Computed values

compound	symmetry	theory	formation energy [eV per atom]	experiment
CdI2-type MgBr2	-	HSE06+D3	-1.67	formation enthalpy = -524.2 kJ/mol (powder, 298 K, solution calorimetry)
KAuCd2	R3m	vdW-DF3-opt2	-0.18	-
InGaTeO6	P321	DFT (r2SCAN)	-1.63	-
Pd3Pt2	I4/mmm	DFT (PBEsol)	-0.03	-
Ca3Al2O6	P21	r2SCANh	-3.22	Ca3Al2O6 (Pa-3): formation enthalpy = -857.5 kcal/mol (298 K)
Sr2Cu15Zn2	R-3m	DFT (r2SCAN)	-0.04	-
ordered Hf0.5Ti0.5O2	P2/c	r2SCAN+U	-3.58	HfTiO4 (orthorhombic alpha-PbO2 type, disordered, Pbcn): formation enthalpy = -2034 kJ/mol, or -3.513 eV/atom (powder, 298 K, oxide-melt solution calorimetry with tabulated oxide enthalpies)
RbKTe	P4/nmm	HSE06+D3	-1.16	-